Calculated properties

According to PBE, CoAg2Cu (Pmm2) (at 12 GPa) has a magnetic moment of 0.4 μB per atom. At the r²SCAN level, NiCrTi2O6 (No. 146) shows a magnetic moment of 0.2 μB per atom. At the PBE level, iron triantimonide (No. 204) shows a magnetic moment of 0.2 μB per atom. At the PBE level, AlFeY (No. 38) shows a magnetic moment of 0.0 μB per atom. When AlFeY (MgZn2 type, P63/mmc) is measured, the saturation moment per atom is 0.033 μB. According to PBEsol, Ga2IrMn (No. 123) (under uniaxial strain of -1% in the [100] direction) has a magnetic moment of 0.6 μB per atom. According to PBEsol, VTiO4 (No. 31) has a magnetic moment of 0.2 μB per atom. At the r²SCAN level, MnAl2 (No. 225) shows a magnetic moment of 1.1 μB per atom. According to PBEsol, PdCoNi2 (No. 123) has a magnetic moment of 0.8 μB per atom. At the PBE level, RuHfSr2O6 (No. 124) (biaxial ε∥ = +1.2%, (001) plane) (remark: doubtful) shows a magnetic moment of 0.2 μB per atom. According to HSE06, FeCaOS (No. 36) (biaxial ε∥ = -1.5%, (001) plane) has a magnetic moment of 0.0 μB per atom. According to LDA+U, BiMn2ScO6 (R3) (-2.4% biaxial strain in the (0001) plane, other dimensions held) has a magnetic moment of 0.8 μB per atom. At the PBE level, Fe2Ta (No. 227) shows a magnetic moment of 0.8 μB per atom. According to PBE, LaMn2Ge2 (I4/mmm) (spins alternating (001) planes) has a magnetic moment of 0.0 μB per atom. In experiments on LaMn2Ge2 (I4/mmm), the net moment is 0.624 μB/atom (roughly, the net moment of a noncollinear order, at 10 K, by SQUID magnetometry, on a single crystal). According to PBE, CoFeMn (No. 42) has a magnetic moment of 0.0 μB per atom. According to PBEsol, LaFe3Pb2 (P6/mmm) (at 3 GPa) has a magnetic moment of 1.0 μB per atom. According to PBE, InV3O6 (No. 146) (ferromagnetic order) has a magnetic moment of 0.2 μB per atom.